{"compound": "TlInCd2F4Cl2", "space_group": "I4mm, No. 107", "system": "at 1 GPa", "method": "HSE06", "theoretical smallest valence-to-conduction band gap at the same k-point [eV]": 3.321}
{"compound": "NaLaS2 (sodium lanthanum sulfide)", "space_group": "R-3m, No. 166", "method": "HSE06", "theoretical smallest valence-to-conduction band gap at the same k-point [eV]": 3.883}
{"compound": "Ba2SrO3", "space_group": "Immm, No. 71", "system": "+3% uniaxial deformation along [010], cell otherwise fixed", "method": "TASK", "theoretical smallest valence-to-conduction band gap at the same k-point [eV]": 3.874}
{"compound": "Mg2Cd2SSe3", "space_group": "P3m1", "system": "-1% biaxial strain in the (11-20) plane", "method": "r²SCAN", "theoretical smallest valence-to-conduction band gap at the same k-point [eV]": 1.815}
{"compound": "InAl3P2Sb2", "space_group": "P3m1, No. 156", "method": "HISS", "theoretical smallest valence-to-conduction band gap at the same k-point [eV]": 1.337, "orientationally averaged effective hole mass (harmonic average) [mₑ]": 0.276}
{"compound": "BaCa3S4", "space_group": "Cmmm, No. 65", "system": "[001]–[100] shear strain: +1.5%", "method": "HSE06", "theoretical smallest valence-to-conduction band gap at the same k-point [eV]": 3.207}
{"compound": "Rb2AuH5", "space_group": "I4mm, No. 107", "method": "WC", "theoretical smallest valence-to-conduction band gap at the same k-point [eV]": 1.764}
{"compound": "Cd4SSe2Te", "space_group": "R3m, No. 160", "system": "biaxially strained by +2% in the (10-10) plane, cell otherwise fixed", "method": "HISS", "theoretical smallest valence-to-conduction band gap at the same k-point [eV]": 1.008, "energy relative to the unstrained structure [meV atom⁻¹]": 8.398, "average of the two in-plane principal stresses (tension taken as positive) [GPa]": 2.220}
{"compound": "BaO3", "space_group": "Aea2", "system": "at 10 GPa", "method": "PBE0+SOC", "theoretical smallest valence-to-conduction band gap at the same k-point [eV]": 5.893}
{"compound": "MgCd3Hg2Te6", "space_group": "P3m1, No. 156", "system": "+3.6% uniaxial deformation along [1-100], cell otherwise fixed", "method": "TPSSh", "theoretical smallest valence-to-conduction band gap at the same k-point [eV]": 0.674}
{"compound": "perovskite lanthanum scandate", "system": "uniaxial [010] strain of -1.2%", "method": "evGW0@r2SCAN", "theoretical smallest valence-to-conduction band gap at the same k-point [eV]": 7.061, "observed": "unstrained LaScO3 (Pnma): band gap = 6.0 eV (onset of optical conductivity)"}
{"compound": "Al4P3As", "space_group": "P-4m2, No. 115", "method": "HSE06", "theoretical smallest valence-to-conduction band gap at the same k-point [eV]": 2.202}
{"compound": "MgCdSSe", "space_group": "P3m1, No. 156", "system": "+1% (0001) biaxial strain", "method": "GW (G0W0@r2SCAN)", "theoretical smallest valence-to-conduction band gap at the same k-point [eV]": 2.560}
{"compound": "KO2Cl", "space_group": "C2/c, No. 15", "method": "DD-r2SCANH", "theoretical smallest valence-to-conduction band gap at the same k-point [eV]": 7.634}
{"compound": "Be2SSe", "space_group": "P-4m2", "system": "+1.6% uniaxial strain along [110], other dimensions held", "method": "HSE06", "theoretical smallest valence-to-conduction band gap at the same k-point [eV]": 3.629}
{"compound": "Ba4N2FI", "space_group": "R-3m, No. 166", "system": "lattice fixed to that of Ba4N2FBr", "method": "PBEsol0", "theoretical smallest valence-to-conduction band gap at the same k-point [eV]": 2.355}
{"compound": "Cs5AuO2Se", "space_group": "P4/mmm", "method": "LAK", "theoretical smallest valence-to-conduction band gap at the same k-point [eV]": 1.119}
{"compound": "GaN (gallium(III) nitride)", "space_group": "R3m, No. 160", "system": "-0.8% (0001) biaxial strain", "method": "DD-PBE0", "theoretical smallest valence-to-conduction band gap at the same k-point [eV]": 3.300, "observed": "unstrained GaN (hexagonal, P63mc): band gap = 3.4 eV"}
{"compound": "Al4PAs3", "space_group": "R3m, No. 160", "system": "+2% (0001) biaxial strain", "method": "HSE06", "theoretical smallest valence-to-conduction band gap at the same k-point [eV]": 2.492}
{"compound": "YSc5WO12", "space_group": "P1, No. 1", "system": "-1% (001) biaxial strain", "method": "r²SCAN", "theoretical smallest valence-to-conduction band gap at the same k-point [eV]": 3.719}
{"compound": "WOCl4 (tungsten(VI) oxytetrachloride)", "space_group": "I4, No. 79", "system": "+0.5% (001) biaxial strain", "method": "HSEsol", "theoretical smallest valence-to-conduction band gap at the same k-point [eV]": 2.960}
{"compound": "MgPb3SnS5", "space_group": "R3m, No. 160", "system": "uniaxial [0001] strain of -2.4%", "method": "r2SCAN+SOC", "theoretical smallest valence-to-conduction band gap at the same k-point [eV]": 0.209}
{"compound": "Ga4AlN5", "space_group": "I-4, No. 82", "method": "mTASK", "theoretical smallest valence-to-conduction band gap at the same k-point [eV]": 3.248, "observed": "Al0.2Ga0.8N (alloy, P63mc): band gap = 3.81 eV (film, photoluminescence peak)"}
{"compound": "La2Hf2O7 (lanthanum hafnium oxide)", "space_group": "Fd-3m, No. 227", "system": "lattice fixed to that of Lu2Hf2O7", "method": "r²SCAN", "theoretical smallest valence-to-conduction band gap at the same k-point [eV]": 4.832}